Calculated properties

compound & symmetry & system & measured & method & result \\
\hline
Hg$_2$IBr$_3$ & C2 & - & - & r²SCAN+rVV10 & energy of formation -0.45 eV/atom \\
B11 TiAg & P4/nmm & - & - & r2SCAN & computed band gap 0.00 eV \\
CaNiGeH & P4/nmm & - & volume 15.56 Å³/atom (diffraction) & r2SCAN & volume 15.3 Å³/atom \\
Li$_2$Ga$_3$ & R$\bar{3}$m & - & - & r2SCAN & net moment 0.00 μB/atom \\
PbTeI6 & R3 & gap: HSE06, wavelength: 589, thickness: 500 & - & PBE with spin-orbit coupling, by independent particles and with the shift to HSE06's gap, at long wavelengths & long-wave refractive index by independent particles with spin-orbit coupling 3.06; long-wave birefringence by independent particles with spin-orbit coupling 0.007 \\
LuIr$_2$Si$_2$ & P4/nmm & - & - & anisotropic Eliashberg theory in r²SCAN & superconducting temperature by anisotropic Eliashberg theory in r2SCAN 2.9 K \\
Li$_2$Cd$_3$H & P$\bar{3}$m1 & - & - & r2SCAN & density 5.92 g/cm³; energy above competing phases 108 meV/atom; cohesive energy 1.62 eV/atom; states at Fermi level 0.27 per eV per atom \\
CsPb2Nb3O10 & P4/mmm & - & - & HSE06 & net moment 0.00 μB/atom \\
Hf$_2$TiC$_2$F$_2$ & R$\bar{3}$m & - & - & r²SCAN+rVV10 & density 9.14 g/cm³; cohesive energy 7.11 eV/atom; states at Fermi level 0.222 per eV per atom \\
AuGeAs & P2$_1$3 & - & - & PBE & volume 20.3 Å³/atom \\
Li$_2$CuSn$_2$ & I4$_1$/amd & - & - & phonons alone in PBEsol, at 300 K & mean free path of electrons at 300 K 15.4 nm \\
Sn2Sb2Te3Se2 & P-3m1 & - & - & r²SCAN+rVV10 & volume 30.0 Å³/atom \\
NZP (NaZr$_2$(PO$_4$)$_3$) & - & - & - & DD-r²SCANH with spin-orbit coupling & excess of the least direct gap over the band gap by DD-r2SCANH 0.00 eV \\
cubic NbN & - & - & volume 10.50 Å³/atom (diffraction) & r2SCAN & volume 10.7 Å³/atom \\
HfTe$_3$ & C2/m & - & - & rev-vdW-DF2 & volume 28.7 Å³/atom \\
Li$_6$Tl$_2$P & P$\bar{3}$m1 & - & - & r2SCAN & volume 16.9 Å³/atom \\